- Ga4AsP3 in P-43m: HSE06 calculated band-gap energy 1.94 eV [measured: GaP0.75As0.25 (alloy, F-43m): band gap 2.12 eV (300 K, indirect, single-crystal epitaxial film, optical measurement)]
- Sc2Al2Si3 in R-3m: r2SCAN formation energy per atom -0.41 eV/atom
- Rh5Ge3 (rhodium germanide) in R-3m, (10-17) surface: r2SCAN specific surface energy 1.71 J/m^2
- Ca12Ga8Al3Si12AsN36 in P1, (100) surface: r2SCAN specific surface energy 1.70 J/m^2
- L12 FeNi3 in Pm-3m: r2SCAN crystal elongation from the Wulff construction 1, ECS flatness 1, area fraction of the dominant facet family in the Wulff shape 57 %, mean surface energy of the equilibrium morphology 2.40 J/m^2, nanoparticle formation energy (size 5 nm) 0.078 eV/atom, Wulff crystal sphericity 0.94
- Ag4Mg8ZnAl3Te16 in Pm: r2SCAN magnetic moment per atom 0.00 μB per atom
- La2Os3Rh intermetallic in P63/mmc: LDA density ρ 14.35 g/cm^3, energy relative to competing phases 87 meV/atom, N(E_F) 0.73 per eV per atom
- HfSbN in R-3m, (0001) surface: r2SCAN work function φ 5.43 eV
- Ba1 Hf1 K2 O9 W2 in P3m1, neutral O vacancy defect, oxygen chemical potential at its upper limit: r2SCAN energy of formation 6.58 eV
- As1 Sc4 Se3 in I4/mmm: r2SCAN incompressibility 88 GPa
- Li3Zr2Ir4Te12 (lithium zirconium iridium telluride) in P-3m1: r²SCAN+D4 density ρ 8.13 g/cm^3, energy relative to competing phases 48 meV/atom, N(E_F) 0.37 per eV per atom
- Ba4Ti11O26 in P1: r²SCAN+rVV10 incompressibility 133 GPa
- Zr3FeAl5 intermetallic in P-3m1: r2SCAN shear modulus G 93 GPa, E 222 GPa
- Ti36N43 (titanium nitride) in R3: r2SCAN cell volume per atom 10.2 Å³/atom
- DyAuS2 (dysprosium gold sulfide) in R-3m: HSE06 (remark: with spin-orbit coupling) energy relative to competing phases 31 meV/atom
- Al2 Ge1 O12 Sb2 Si1 in Cmm2: r²SCAN+rVV10 shear modulus G 150 GPa, E 374 GPa
- Br4 F2 Hf3 Mo4 N6 S8 Zr3 in P3: HSE06 calculated band-gap energy 2.18 eV
- Au3 Co1 Cu4 Ni7 Pt13 in P4mm: r2SCAN calculated band-gap energy 0.00 eV
- lutetium carbodiimide in C2/m, He at an interstitial site: r2SCAN binding energy E_b of one inserted He atom -0.09 eV, ΔV_rel(He_i) 2.0 Å3, total magnetic moment of the cell with one extra He atom relative to the pristine cell 0.00 μ_B
- Pd6InBi11 intermetallic in Cm: r2SCAN calculated band-gap energy 0.00 eV
- B2 PdCu in Pm-3m: r2SCAN formation energy per atom -0.12 eV/atom [measured: formation enthalpy -25.3 kJ/mol, or -0.131 eV/atom]
- scandium tantalate in C2/m: r2SCAN density ρ 5.87 g/cm^3, energy relative to competing phases 29 meV/atom, cohesive energy E_c 7.34 eV/atom
- Bi2 Cl1 Lu1 O4 in P4/mmm: r²SCAN+U magnetic moment per atom 0.00 μB per atom
- As1 Ga2 Ge9 Ta6(001) surface in C2: LDA specific surface energy 1.65 J/m^2
- BaSrMgWO6 in F-43m: r2SCAN formation energy per atom -3.02 eV/atom
- Ni4GeO6 in P-3m1: r²SCAN+U shear modulus G 98 GPa, E 251 GPa
- As1 Be31 In1 Te31 in Cm: r2SCAN cell volume per atom 22.9 Å³/atom
- OsBeSi (osmium beryllium silicide) in P3112, (0001) surface: r2SCAN work function φ 4.89 eV
- Ag2 Cd1 S4 Si1 in P21: r2SCAN density ρ 4.50 g/cm^3, energy relative to competing phases 7 meV/atom, cohesive energy E_c 3.48 eV/atom
- CaNiAs2 (calcium nickel arsenide) in Cmcm: r2SCAN formation energy per atom -0.76 eV/atom
- Al2 Li2 N4 O1 Sr3 in P21/c: r2SCAN shear modulus G 67 GPa, E 162 GPa
- chalcopyrite BeCN2: HSE06 with spin-orbit coupling calculated band-gap energy 5.18 eV